Calculated properties

Formula & Space group & Case & Theory & Calculated band gap [eV] & observed \\
\hline
Bi3SbS6 & #11 & - & HSE06 with spin-orbit coupling & 1.20 & - \\
InSbS4 & #82 & - & HSE06 hybrid DFT & 2.92 & - \\
CdInSbTe & #31 & - & HSE06 hybrid DFT & 0.86 & - \\
K-Au-Bi compound K2AuBi & #63 & - & HSE06 hybrid DFT & 1.45 & - \\
calcium iron oxide (Ca2Fe7O11) & #12 & - & HSE06 hybrid DFT & 1.50 & - \\
LiAgO & I4/mmm & - & r2SCAN meta-GGA & 1.49 & - \\
FeAlCrO4 & Imma & - & HSE06 hybrid DFT & 2.92 & - \\
CsLiCd3S4 & Cm & no spin & r2SCANh & 2.76 & - \\
barium strontium oxide (Ba3Sr4O7) & #71 & - & HSE06 hybrid DFT & 3.85 & - \\
yttrium nickel aluminum telluride (Y3NiAlTe7) & #173 & - & r2SCAN meta-GGA & 0.79 & - \\
BaAg2GeS4 & #121 & - & HSE06+D3 & 1.67 & band gap 2.02 eV (powder, UV-Vis-NIR diffuse reflectance) \\
Na3BrCl2 & #164 & - & r2SCAN meta-GGA & 5.06 & - \\
alpha-aluminum fluoride & - & - & r2SCAN meta-GGA & 9.08 & band gap 11.0 eV (approximate value) \\
Ca2C3 & C2/m & - & HSE06 hybrid DFT & 1.77 & - \\
AgZn2AlSe4 & I-42m & - & HSE06 hybrid DFT & 2.21 & - \\
sodium indium oxide (NaInO) & #12 & - & HSE06 hybrid DFT & 0.00 & - \\
Mg2RhCu3 & R-3m & - & r2SCAN meta-GGA & 0.00 & - \\
zirconium ruthenium silicide (Zr2Ru5Si3) & #36 & - & r2SCAN meta-GGA & 0.00 & - \\
tantalum pentoxide (Ta2O5) & #5 & - & an optimally tuned hybrid with spin-orbit coupling & 4.20 & Ta2O5 (phase not stated): band gap 3.85 eV (crystalline) \\
ZrSnTe4 & P2/m & - & HSE06 hybrid DFT & 0.00 & - \\
indium aluminum oxide (InAlO3) & #194 & - & evGW0 & 5.06 & - \\
thallium hafnium telluride (Tl4HfTe4) & #148 & - & G0W0 with spin-orbit coupling & 0.84 & - \\
titanium vanadium oxide (Ti3VO8) & #21 & - & r2SCAN+U & 1.26 & - \\
lithium silver fluoride (Li3AgF6) & #146 & - & HSE06 hybrid DFT & 2.88 & - \\